First-principles data

ordered NaSn0.5Ge0.5Te2 (Fmm2) by EV93 → calculated smallest direct gap 0.592 eV
GeSi5N8 (F-43m), -1.6% uniaxial strain along [111] by DFT-r2SCAN → volume 8.4 Å³ per atom
InSbSn2 (R3m) by r2SCAN+SOC → density of states within about 0.2 eV of the Fermi level 0.506 states/eV per atom, mean Fermi velocity 9.078 10⁵ m/s
InSe2Y (R-3m) by DFT-r2SCAN → volume 28.6 Å³ per atom
CrIr (Pmma) by DFT-HSE06 → density of states within about 0.2 eV of the Fermi level 0.627 states/eV per atom, mean Fermi velocity 4.836 10⁵ m/s
ClCs3O4S (P-43m) by SevenNet-0 (machine-learned potential) → bulk modulus 29 GPa
ordered AlP0.5Sb0.5 (Pmn2_1) by DFT-r2SCAN (remark: without LO-TO splitting) → top optical phonon 411 cm⁻¹
AgCuHgSnS4 (I-4), +1% biaxial strain in the (100) plane by DFT-r2SCAN → energy relative to the unstrained cell 0.734 meV/atom, mean in-plane stress, positive in tension 0.519 GPa
nickel metasilicate (R-3) by TASK → net moment 0.40 μB per atom
manganese disulfide (R-3m), +2.4% (0001) biaxial strain by rVV10 (remark: without LO-TO splitting) → top optical phonon 324 cm⁻¹ [measured: unstrained MnS2 (pyrite, Pa-3): highest zone-centre phonon 480 cm⁻¹ (powder, Raman scattering in diamond anvil cell)]
B3N2P (Imm2), +1.2% (100) biaxial strain by BLYP → volume 8.3 Å³ per atom
HfPd3Se5 (R3) by DFT-PBEsol → bulk modulus 99 GPa
MgMo2O4 (Fd-3m), pressure: 3 GPa by DFT-PBEsol → volume 10.8 Å³ per atom
BeMg2S3 (Cc) by MACE-MPA-0 (machine-learned potential) → lowest optical phonon at the zone centre (negative if imaginary) 92.99 cm⁻¹
L12 Ni3V (Pm-3m) by DFT-HSE06 → energy of formation -0.09 eV per atom
Al2As2InSb (Cm) by r2SCAN+SOC → energy of formation -0.40 eV per atom
Li2CuP (F-43m) by DFT-PBEsol → hole mass (harmonic mean over directions) 0.235 m_e, shear modulus (Hill average) 54.39 GPa, Young's modulus (Hill average) 132.6 GPa, elastic constant C11 116.5 GPa, elastic constant C12 59.66 GPa, elastic constant C44 83.87 GPa
CaLa2RhSr (P4/mmm) by DFT-PBEsol → bulk modulus 35 GPa
Th3P4-type titanium(IV) nitride (I-43d) by DFT-PBEsol (remark: doubtful: the gap is so narrow that the bands may be crossed or inverted) → calculated band gap 0.07 eV [measured: Ti3N4 (phase not stated): optical gap 0.93 eV]
AuCuZr2 (P4/mmm) by DFT-PBEsol → Drude plasma energy (along c) 4.924 eV, resistivity times mean free path, ρλ (mean over directions) 10.15 10⁻¹⁶ Ω m², resistivity times mean free path, ρλ (in the basal plane) 12.02 10⁻¹⁶ Ω m², resistivity times mean free path, ρλ (along c) 7.746 10⁻¹⁶ Ω m², Poisson's ratio (Hill average) 0.428, longitudinal speed of sound in a polycrystal 4.070 km/s
MoNbP3Zr (R3), lattice parameters set to TaNbMoP3 values by DFT-r2SCAN → lowest optical phonon at the zone centre (negative if imaginary) 193.4 cm⁻¹
C3W4 (I4/mmm) by DFT-HSE06 → density of states within about 0.2 eV of the Fermi level 0.309 states/eV per atom
PdPt3Si4Zn2 (C2) by PET-OMat-S (machine-learned potential) → transverse speed of sound in a polycrystal 2.354 km/s, elastic Debye temperature 309.4 K
Rh2AgCu3 (P4/mmm) by DFT-HSE06 (remark: doubtful) → elastic constant C44 80.41 GPa, Poisson's ratio (Hill average) 0.364, longitudinal speed of sound in a polycrystal 4.423 km/s, transverse speed of sound in a polycrystal 2.047 km/s, elastic Debye temperature 287.0 K
Cr2NNiPt (P4/mmm) by BEEF-vdW (remark: doubtful) → volume 11.7 Å³ per atom
CuY3Zn2 (P-3m1) by HSE12s → calculated band gap 0.00 eV
AuCu2Rh (P4/mmm) by DFT-HSE06 (remark: doubtful: it relaxed to a cell whose proportions differ from the given one's by over 8%) → density of states within about 0.2 eV of the Fermi level 0.482 states/eV per atom, mean Fermi velocity 5.464 10⁵ m/s, shear modulus (Hill average) 47.08 GPa, Young's modulus (Hill average) 129.2 GPa, elastic constant C11 268.8 GPa, elastic constant C12 75.74 GPa
Na2ScO6Cl (R-3) by rVV10 → elastic Debye temperature 680.9 K
Cl2Na4O (I4/mmm) by N12 → calculated band gap 2.31 eV
Br6GeSr (Fm-3m) by HISS → lowest optical phonon at the zone centre (negative if imaginary) -35.60 cm⁻¹
Cu4Ga2Ti3 (P-62m) by DFT-HSE06 → volume 14.3 Å³ per atom
Al2N7Sc2Y3 (I4/mmm) by HSE12s → mean electron mass 0.27 electron masses